DFT results

With WC, we obtain for SrSc₂TiO₆ (P4/mmm) a calculated band gap Eg of 0.2 eV. With DFT (PBEsol), we obtain for IrAg2CuAl2 (P-4m2) (at 8 GPa) a calculated band gap Eg of 0.0 eV. With HSE06@PBE, we obtain for t-HfO₂ (-0.75% biaxial strain in the (001) plane) a calculated band gap Eg of 6.5 eV. As measured, unstrained HfO2 (phase not stated) has a band gap of 5.9 eV. Calculations on Fe₂Co₄InAl (R3̄m) (+3.6% biaxial strain in the (0001) plane) with DFT-LDA yield a calculated band gap Eg of 0.0 eV. With GW (G0W0@PBE), we obtain for zinc-blende GaN (F-43m) a calculated band gap Eg of 2.9 eV. Experiment gives it a band gap of 3.3 eV (zincblende, 0 K). With PBE0, we obtain for InAlO3 (P63/mmc) (on the lattice of InGaO3) a calculated band gap Eg of 4.0 eV. Calculations on 10H-ZnS with DFT (PBEsol) yield a calculated band gap Eg of 2.1 eV. Measurements on ZnS (β, zincblende, F-43m) find a band gap of 3.84 eV. With HSE06 hybrid DFT, we obtain for Y₆ScGaN₈ (R3̄m) a calculated band gap Eg of 1.3 eV. Calculations on CaMgBiF (P4/nmm) with optB88-vdW yield a calculated band gap Eg of 0.8 eV. Calculations on PtPd₃Ge₄ (Pm) (-1% biaxial strain in the (001) plane) with DFT (PBE) yield a calculated band gap Eg of 0.0 eV. With DFT (PBE), we obtain for olivine-type LiMgPO₄ a calculated band gap Eg of 5.7 eV. Calculations on BaCaZr₂O₆ (I4̄2m) (on the lattice of BaCaTi2O6) with r2SCAN meta-GGA yield a calculated band gap Eg of 4.7 eV. Calculations on WVN₂ (P3m1) with WC yield a calculated band gap Eg of 0.0 eV. With PBE+D4, we obtain for rock-salt AgCl a calculated band gap Eg of 0.9 eV. Experimentally, it has a band gap of 3.2 eV (rock-salt, 300 K, indirect). Calculations on WMoTeSe₃ (P1) with r2SCAN+rVV10 yield a calculated band gap Eg of 0.9 eV. With GW (G0W0@PBE), we obtain for GeSi3 (P3m1) (+2.4% biaxial strain in the (0001) plane) a calculated band gap Eg of 0.7 eV. With HSE06@PBE, we obtain for YInN₂ (R3̄m) a calculated band gap Eg of 2.8 eV. Calculations on Ti₂SiGe₃ (C2) (-0.5% uniaxial strain along [001]) with r2SCAN meta-GGA yield a calculated band gap Eg of 0.0 eV. Calculations on wurtzite AlN (P6₃mc) (-1.5% uniaxial strain along [11-20]) with HSE06 hybrid DFT yield a calculated band gap Eg of 5.7 eV. When unstrained AlN (P63mc) is measured, the band gap is 6.02 eV (298 K, direct). With HSE03, we obtain for ThO2 (Fm-3m) a calculated band gap Eg of 5.9 eV. In the lab, ThO2 (Fm-3m) shows a band gap of 5.4 eV (fluorite (cubic), single crystal, spectroscopic ellipsometry). Calculations on GaAl3N4 (P3m1) with GW (G0W0@PBEsol) yield a calculated band gap Eg of 4.6 eV. Experiment gives Al0.75Ga0.25N (alloy, wurtzite, P63mc) a band gap of 5.25 eV (film, 300 K, deep-UV photoluminescence). Calculations on In2NP (Pmn21) with rSCAN yield a calculated band gap Eg of 0.0 eV. Calculations on SnGeSeS₃ (P1) with GW (G0W0@PBE) yield a calculated band gap Eg of 2.9 eV. Calculations on orthorhombic LaTaO₄ (+0.5% biaxial strain in the (001) plane) with DFT (PBE) yield a calculated band gap Eg of 3.3 eV.